Compound, Space group, System, Method, Remark, Result, experiment
Cd2Al2Se3Te2, P-3m1, on the lattice of Mg2Al2Se3Te2, DD-r²SCANH, -, theoretical E_g^dir 2.002 eV, -
rhombohedral NaLiTa2O6, "R3, rhombohedral", R3 order with 23% unlike pairs, DFT (PBEsol), -, mean atomic volume 12.2 A^3/atom, -
trigonal Ta3Co4Ag, "P3m1, trigonal", -, DFT (PBEsol), -, volumetric mass density 13.01 g cm⁻³; average nearest-neighbor distance ⟨d_NN⟩ 2.532 angstrom; cell parameter a 2.751 angstrom; length of lattice vector c 17.27 angstrom; average distance from the Ta site to its 12 nearest neighbors 2.794 angstrom, -
Sr2TeBr2, R-3m, -, SCAN+rVV10, -, effective mass of electrons 0.58 mₑ, -
delafossite copper(I) aluminate, "R-3m, rhombohedral", +1% uniaxial strain along [0001], r2SCAN meta-GGA, -, strain energy E_s 1.632 meV per atom; tension-positive uniaxial stress 5.523 GPa, -
C2H7N3O2, P-1, -, DFT-LDA, -, harmonic average of the effective mass of holes over crystal directions 3.593 mₑ, -
hexagonal Ti5Nb, "P6/mmm, hexagonal", -, r2SCAN meta-GGA, -, theoretical band gap 0.00 eV, -
rhombohedral Hf4TiC5, "R-3m, rhombohedral", -, vdW-DF3-opt1, -, mean atomic volume 11.9 A^3/atom, -
HgCdTe2, P63mc, -, PBE0, -, theoretical E_g^dir 1.243 eV, -
cubic Sc6MgZnO2, "Fm-3m, cubic", -, r2SCAN meta-GGA, -, electronic DOS in a window of about ±0.2 eV centered on the Fermi energy 0.482 states/eV per atom, -
orthorhombic Ta2Al3, "Cmcm, orthorhombic", at 15 GPa, OFR2, -, electronic DOS in a window of about ±0.2 eV centered on the Fermi energy 0.544 states/eV per atom, -
rhombohedral Ti4Co3, "R-3, rhombohedral", -, r2SCAN meta-GGA, doubtful, ΔE_f -0.30 eV/atom, -
triclinic InGaB2As4, "P1, triclinic", +0.75% biaxial strain in the (001) plane, r2SCAN meta-GGA, -, cell parameter a 7.711 angstrom; lattice parameter b 7.711 angstrom; length of lattice vector c 8.250 angstrom; volumetric mass density 5.432 g cm⁻³; average nearest-neighbor distance ⟨d_NN⟩ 2.250 angstrom; shortest In–neighbor distance in the first coordination shell 2.534 angstrom, -
triclinic C20H20F6O4PS12, "P-1, triclinic", at 1 GPa, rVV10, -, mean atomic volume 11.1 A^3/atom, "C20H20F6O4PS12 (P-1) at ambient pressure: volume 12.20 Å³/atom (293 K, diffraction)"
orthorhombic BaCa2Pb, "Cmcm, orthorhombic", -, MACE-MPA-0 (machine-learned potential), doubtful: it relaxed to a cell whose proportions differ from the given one's by over 8%, minimum optical phonon frequency ω_min at the Γ point (imaginary modes negative) 37.29 cm^-1, -
tetragonal MnAg3, "I4/mmm, tetragonal", -, HSE06 hybrid DFT, not the ground state; doubtful: it includes the strain energy of another functional's geometry, ΔE_f 0.01 eV/atom, -
rhombohedral Ge4OF6, "R3, rhombohedral", -, r²SCAN+rVV10, -, effective mass of electrons 2.29 mₑ, -
tetragonal Ti2Cu4Ni2B, "I4/mmm, tetragonal", -, HSE06 hybrid DFT, -, theoretical band gap 0.00 eV, -
Mn2AgSnSe4, I-42m, -, v2-sregTM, -, theoretical band gap 0.00 eV, -
rhombohedral LaFAt2, "R3m, rhombohedral", -, r²SCAN+D3(BJ), -, ΔE_f -2.75 eV/atom, -
tetragonal CsAgCdTe2, "I-4m2, tetragonal", -, evGW0@r²SCAN, -, theoretical E_g^dir 2.125 eV; median photon energy hν for optical transitions 5.552 eV, -
MgHgCdS3, P3m1, on the lattice of MgHgZnS3, HSE06@PBE, -, theoretical E_g^dir 1.883 eV, -
monoclinic Sr2CuAuO4, "C2/m, monoclinic", -, HSE06 hybrid DFT, doubtful: two programs disagree under PBEsol, harmonic average of the effective mass of holes over crystal directions 1.146 mₑ, -
rhombohedral Co2AgCu, "R-3m, rhombohedral", spins 90° spiral, DFT (PBEsol), doubtful, E − E(parallel-spin start) 170.2 meV per Co atom, -